Calculated properties

r2SCAN gives ZrNbO4 in P-4m2 a density of 6.285 g cm⁻³, a ⟨dNN⟩ of 2.053 Å, a unit-cell parameter a of 3.575 Å, a c-axis lattice parameter of 5.129 Å and a Nb-site bond length averaged over the 4 nearest neighbours of 2.038 Å.
r2SCAN predicts that In3P2As in Cm (Cm order with 39% unlike pairs) has a density of 5.003 g cm⁻³, a ⟨dNN⟩ of 2.571 Å, a unit-cell parameter a of 15.64 Å, a unit-cell parameter b of 4.216 Å, a c-axis lattice parameter of 10.06 Å and an angle between the a and c axes of the conventional cell of 105.7 °.
PBEsol predicts that CuZn2O3 in C2 has a density of 5.763 g cm⁻³, a ⟨dNN⟩ of 1.955 Å, a unit-cell parameter a of 10.16 Å, a unit-cell parameter b of 4.441 Å, a c-axis lattice parameter of 6.471 Å and an angle between the a and c axes of the conventional cell of 107.0 °.
Experimentally, ZrO2 (Pca21) has a = 5.26, b = 5.068, c = 5.077 Å (diffraction, on the paper's own axes). Experimentally, ZrO2 (monoclinic, P21/c) has a density of 5.65 g/cm³. PBE predicts that zirconium dioxide in Pca2_1 has a density of 5.929 g cm⁻³, a ⟨dNN⟩ of 2.070 Å, a unit-cell parameter a of 5.309 Å, a unit-cell parameter b of 5.085 Å, a c-axis lattice parameter of 5.114 Å and a min. NN distance for Zr of 2.040 Å.